Calculated properties

Within r2SCAN+rVV10, Si2CGe [R3m] (-3% axial strain in the [0001] direction) is found to have a density of states at the Fermi level of 0.146 states/eV per atom, an energy relative to the unstrained cell of 11.30 meV/atom and a uniaxial stress, positive in tension of -8.330 GPa.
Cd2BeSeTe2 [P3m1] was studied in PBE, where its electron effective mass equals 0.09 electron masses.
ZrTiN [Cmmm] (+1% axial strain in the [010] direction) was studied in LDA, where its theoretical band gap equals 0.00 eV.
Within RPBE, Ti2CoNiSi2 [P2_1/m] (remark: doubtful: the average over energy may be far from the value at the Fermi level itself, and can even change the other way) is found to have a density of states within about 0.4 eV of the Fermi level of 0.723 states/eV per atom.
Within revPBE, a nanosheet of platinum diselenide is found to have a theoretical band gap of 1.34 eV.
RuNiSi4 [R-3m] was studied in PBE, where its density of states within about 0.2 eV of the Fermi level equals 0.344 states/eV per atom.
anatase hafnium dioxide [I4_1/amd] was studied in HSE06, where its theoretical smallest direct gap equals 6.314 eV. When HfO2 (monoclinic, P21/c) is measured, the smallest direct gap is 5.61 eV (powder, 300 K, diffuse reflectance).
Within GFN1-xTB (tight binding), TiMoS4 [P-6m2] (remark: doubtful: it relaxed to a cell whose proportions differ from the given one's by over 8%; without LO-TO splitting) is found to have a highest zone-center phonon of 396 cm⁻¹.
HfVO4 [P4/mmm] (external pressure of 9 GPa) was studied in PBEsol, where its volume equals 9.3 Å³ per atom.
Within PET-OMAD-S (machine-learned potential), CsCl-type CsAu [Pm-3m] (at 4 GPa) is found to have a volume of 30.2 Å³ per atom. In experiments on CsAu (Pm-3m) at ambient pressure, the volume is 38.71 Å³/atom (diffraction).
Within PBEsol, V2C [Fd-3m] is found to have a theoretical band gap of 0.00 eV. Measurements on VC0.5 (alloy, orthorhombic, Pbcn) find a band gap of 0 eV (a metal, no gap).
lead(II) telluride [Fm-3m] (external pressure of 4 GPa) was studied in PBEsol, where its theoretical smallest direct gap equals 0.468 eV. Experimentally, PbTe (rocksalt, Fm-3m) at ambient pressure has a smallest direct gap of 0.32 eV (300 K, direct).
Within PBE, ordered Sn0.8Ge0.2S0.2Te0.8 [R3m] (+1% biaxial strain parallel to (11-20)) (remark: doubtful: the gap is so narrow that the bands may be inverted) is found to have a hole mass (harmonic mean over directions) of 0.319 m_e.
ordered Ta0.5Nb0.5N [P3m1] was studied in MACE-MPA-0 (machine-learned potential) (remark: without LO-TO splitting), where its highest zone-center phonon equals 481 cm⁻¹.
Within GFN1-xTB (tight binding), Ti3NbO8 [P2/m] (+3% biaxial strain parallel to (100)) is found to have a volume of 9.8 Å³ per atom.
Within rVV10, PbGeSe3 [P3m1] (+1.5% biaxial strain parallel to (0001)) is found to have a volume of 26.5 Å³ per atom.
Within r²SCAN, NbTaAl10 [R-3] is found to have a density of states within about 0.4 eV of the Fermi level of 0.280 states/eV per atom.
AlVTe4 [P-6m2] was studied in PBE+D3(BJ), where its volume equals 25.0 Å³ per atom.
Within PBE, FeNi2Hg3 [Fd-3m] is found to have a largest spin moment on one atom of 2.970 μB.
Ga2InP3 [P3m1] was studied in HSE06@PBE, where its theoretical smallest direct gap equals 1.755 eV.
Within PBEsol, ordered Mg0.125Zn0.875O [C2/m] (+0.5% biaxial strain parallel to (001)) is found to have a volume of 9.8 Å³ per atom.
Within PBEsol, Ag4NBr [P-43m] is found to have a volume of 22.9 Å³ per atom.
Hf3N2O3 [Cmcm] (+2.25% axial strain in the [001] direction) was studied in HSE06@PBE, where its theoretical smallest direct gap equals 4.813 eV.
Within r²SCAN, BaB2MnO6 [R-3c] is found to have a largest spin moment on one atom of 2.930 μB.